First-principles data

crystal & space group & case & method & result & experiment \\
\hline
rhombohedral lanthanum aluminate & No. 167 & at 300 K & r2SCAN & phonon thermal conductivity along the a axis 9.1 W/(m K); LTC along the b-axis 9.1 W/(m K); lattice thermal conductivity κ_l in the c direction 11 W/(m K) & thermal conductivity = 11.5 W/(m K) (295 K, dc heated bar) \\
rhombohedral NaBa3NbO6 & No. 167 & - & r2SCAN & average frequency weighted by the Na partial VDOS 203 cm⁻¹; average frequency weighted by the Ba partial VDOS 106 cm⁻¹; average frequency weighted by the Nb partial VDOS 243 cm⁻¹; average frequency weighted by the O partial VDOS 346 cm⁻¹ & - \\
LiSO3F & C2/m & - & r²SCAN+rVV10 & maximum phonon frequency 1413 cm⁻¹; highest LO phonon frequency at Γ 1413 cm⁻¹; mean phonon frequency 495 cm⁻¹; Debye temp. (from avg. phonon frequency) 950 K; largest phonon DOS gap 252 cm⁻¹; zero-point energy 92.1 meV/atom & - \\
triclinic Y4Al4O11 & No. 1 & - & r2SCAN & upper bound on the polarization switching barrier 97.0 meV/atom; polar well depth ΔE per atom (upper bound) 97.0 meV/atom; ideal polarisation reversal field (upper limit) 2768 MV/cm; energy difference ΔE (non-polar reference minus polar structure) 97.0 meV/atom & - \\